Computed values

MVS run on L12 MnNi3 in Pm-3m, uniaxially strained by +1% along [110] finished: density of states within about 0.2 eV of the Fermi level = 0.726 states/eV per atom, mean Fermi velocity = 3.523 10⁵ m/s, spin polarisation near the Fermi level = -56.87 %, largest spin moment on one atom = 3.564 μB [experiment: unstrained MnNi3 (Pm-3m): ordered moment = 3.5 μB (for Mn, neutron diffraction)]
r²SCAN+SOC run on CuZn2Al in Pmm2 finished: density of states within about 0.2 eV of the Fermi level = 0.218 states/eV per atom, mean Fermi velocity = 8.827 10⁵ m/s
DFT-PBEsol run on Sn4S5 in I4/m, +2.4% biaxial strain in the (110) plane, other dimensions held finished: density of states within about 0.2 eV of the Fermi level = 0.452 states/eV per atom, energy relative to the unstrained cell = 10.17 meV/atom, mean in-plane stress, positive in tension = 2.691 GPa
SCAN+rVV10 run on La2Rh4NiPdB2 in I4/mmm, +3% uniaxial strain along [001], other dimensions held finished: density of states within about 0.2 eV of the Fermi level = 0.226 states/eV per atom
LDA+SOC run on YGa3Al2 in P-3m1 finished: density of states within about 0.2 eV of the Fermi level = 0.215 states/eV per atom
SCC-DFTB (tight binding) run on hcp silver, shear strain of +0.75% between the [11-20] and [0001] directions finished: density of states within about 0.2 eV of the Fermi level = 0.344 states/eV per atom, mean Fermi velocity = 11.45 10⁵ m/s, energy relative to the unstrained cell = 0.001 meV/atom, shear stress = 0.051 GPa
r²SCAN+D3(BJ) run on LaAuSn in P6_3mc, ε_biax = -1% in the (0001) plane (remark: doubtful: the average over energy may be far from the value at the Fermi level itself, and can even change the other way) finished: density of states within about 0.2 eV of the Fermi level = 0.264 states/eV per atom
vdW-DF3-opt2 run on SrTi2Ir3 in P4/mmm, cell parameters taken from LaTi2Ir3 finished: density of states within about 0.2 eV of the Fermi level = 0.621 states/eV per atom